DFT results

Crystal, Space group, Case, Method, Remark, Result, experimental value
low-temperature monoclinic BaBiO3, P21/c, -, DFT-PBEsol, -, volume 16 Å³ per atom, volume 16.36 Å³/atom (diffraction)
YLu2As3, I4/mmm, -, DFT-HSE06, -, density of states within about 0.2 eV of the Fermi level 0.056 states/eV per atom, -
TiSe, "Pnma, No. 62", -, DFT (LDA), -, density of states within about 0.2 eV of the Fermi level 0.590 states/eV per atom, -
PbAu4, "I4/m, No. 87", -, r2SCAN+SOC, -, volume 20 Å³ per atom, -
Al6Cu, "C2/m, No. 12", at a pressure of 5 GPa, DFT-HSE06, -, density of states within about 0.2 eV of the Fermi level 0.261 states/eV per atom, -
ordered In0.5Ga0.25Al0.25P, "R3m, No. 160", "+1.6% (0001) biaxial strain, out-of-plane dimension fixed", PBE0, -, calculated band gap 2.2 eV, "unstrained In0.5Ga0.25Al0.25P (alloy, F-43m): band gap 2.25 eV (disordered alloy, at direct-indirect crossover composition)"
K2TiBr4I2, C2/m, at 6 GPa, MVS, -, onset of strong absorption (10 per μm) 1.600 eV; reflectance at 589 nm 24.52 %; refractive index at 589 nm 2.322; extinction coefficient at 589 nm 1.127; refractive index at 193 nm 1.826; extinction coefficient at 193 nm 0.538, -
Ni3Pt2Mo3Mn2, "P4/mmm, No. 123", -, DFT-PBEsol, -, formation energy -0.1 eV per atom, -
HgAg2SiS3Se, "Cm, No. 8", -, BEEF-vdW, -, mean electron effective mass 0.13 electron masses, -
CrB-type VB, -, -2.25% axial strain in the [100] direction, SCAN+rVV10, -, volume 9 Å³ per atom, unstrained VB (Cmcm): volume 9.43 Å³/atom (diffraction)
BiNa2RbIn3As, "P3m1, No. 156", -, PET-MAD-S 1.6 (machine-learned potential), -, lowest optical phonon at the zone centre (negative if imaginary) 10.73 cm⁻¹, -
VSe2, "P-3m1, No. 164", "spin-polarized, FM", rev-vdW-DF2, doubtful, net magnetic moment 0.1 μB per atom, -